| crystal | space group | system | method | remark | result | experiment |
|---|---|---|---|---|---|---|
| WCo12 | Im-3 | - | DFT (r2SCAN) | - | total magnetic moment per atom 1.51 Bohr magnetons per atom | - |
| S6Y5 | C2/m, No. 12 | - | PET-OMat-S (machine-learned potential) | - | E_f -2.10 eV/atom | - |
| MgZrCo2 | Fm-3m | +1.5% biaxial strain in the (110) plane | optB88-vdW | - | density of electronic states g(E) within roughly 0.2 eV on either side of the Fermi level 0.450 states/eV per atom; average v_F 3.243 10⁵ m/s | - |
| C2N2Se | Cmce, No. 64 | pressurized to 2 GPa | MACE-MPA-0+D3(BJ) (machine-learned potential) | doubtful: it relaxed to a cell whose proportions differ from the given one's by over 8%; without LO-TO splitting | maximum zone-center phonon frequency (no LO-TO splitting) 2237 cm^-1 | - |
| GeSe | F-43m, No. 216 | - | hybrid DFT (HSE06) | - | computed energy gap 0.00 eV | GeSe (Pnma): band gap = 1.0 eV (single crystal, optical absorption) |
| TiTa4W5 | P4/mmm | - | v2-sregTM | - | 589 nm reflectivity 48.90 %; index of refraction at 589 nm 2.953; extinction coefficient k at 589 nm 2.737; index of refraction at 193 nm 1.131; extinction coefficient k at 193 nm 3.230 | - |
| AgIn6Sn | P4/mmm, No. 123 | - | DFT-PBEsol | - | E_f 0.03 eV/atom | - |
| fluorite-type NiSi2 | - | -1.5% (001) biaxial strain | DFT (r2SCAN) | doubtful | strain energy 2.009 meV/atom | - |
| Pt3ReSc2Si4 | P-4m2, No. 115 | at the lattice parameters of Y2RePt3Si4 | DFT-PBEsol | - | mean nearest-neighbor separation 2.551 Å; avg. NN distance at the Sc site (16 neighbors) 3.187 Å | - |
| C4H8I4Sn | P-421c | - | r2SCAN+D3(BJ) | - | lattice parameter a 9.316 Å; lattice parameter c 7.310 Å; calculated density 3.572 g cm⁻³; mean nearest-neighbor separation 1.400 Å; d_min(H–first shell) 1.086 Å; maximum distance from H to its first-shell neighbors 1.087 Å | a = 9.402, c = 7.405 Å (298 K, diffraction) |
| Al6CoCr4Fe | Amm2, No. 38 | at the lattice parameters of FeRu4CoAl6 | DFT-PBEsol | - | total magnetic moment per atom 0.93 Bohr magnetons per atom | - |
| In3Zr | I4/mmm, No. 139 | - | DFT (r2SCAN) | - | density of electronic states g(E) within roughly 0.2 eV on either side of the Fermi level 0.331 states/eV per atom; average v_F 6.863 10⁵ m/s; Hill shear modulus 53.88 GPa; aggregate Young's modulus Y (VRH) 133.5 GPa; C11 144.9 GPa; C12 77.73 GPa | - |
| BaSrPb | P4/nmm | - | DFT-PBEsol | - | computed energy gap 0.00 eV | - |
| L12 CrPt3 | - | -3% (110) biaxial strain | BEEF-vdW | - | density of electronic states g(E) within roughly 0.2 eV on either side of the Fermi level 1.077 states/eV per atom; average v_F 3.350 10⁵ m/s; spin polarization near E_F 56.36 %; largest atomic spin magnetic moment 2.695 Bohr magnetons | unstrained CrPt3 (Pm-3m): ordered moment = 2.88 μB (for Cr, polarized neutron diffraction) |
| C6H8N2O2 | P21/c | - | HSE06+D3 | - | computed direct band gap 3.353 eV | - |
| GeS2 | P2_1/c, No. 14 | at the lattice parameters of SiS2 | rev-vdW-DF2 | - | reciprocal of the direction-averaged inverse hole effective mass 0.657 m_e | - |
| La2NiPdPt8 | P6/mmm, No. 191 | -2% (10-10) biaxial strain | DFT (r2SCAN) | - | cell volume per atom 17.8 Å³ per atom | - |
| Nb4GaC3 | P63/mmc | -0.8% biaxial strain in the (0001) plane | PET-MAD-S 1.6 (machine-learned potential) | - | strain energy 1.735 meV/atom; average in-plane stress (tensile positive) -2.706 GPa | - |
| C4H20B4Cl2N2O6 | P-1, No. 2 | - | r2SCAN+rVV10 | - | cell volume per atom 9.2 Å³ per atom | - |
| GaAl6Sb4As3 | R3m | +3% biaxial strain in the (0001) plane | DFT (r2SCAN) | - | cell volume per atom 27.7 Å³ per atom | - |
| CoPbSc2 | P4/mmm, No. 123 | - | DFT (r2SCAN) | doubtful: it relaxed to a cell whose proportions differ from the given one's by over 8% | K_0 81 GPa | - |
| B2 BrCs | - | - | DFT-PBEsol | - | electron effective mass m* 0.30 m_e | - |
| Ag2CuFrS2 | C2/m, No. 12 | - | DFT (r2SCAN) | - | cell volume per atom 31.1 Å³ per atom | - |
| Cl2O2Pb2Zn | C2/m, No. 12 | at the lattice parameters of Sn2ZnO2Cl2 | rev-vdW-DF2 | - | electron effective mass m* 0.45 m_e | - |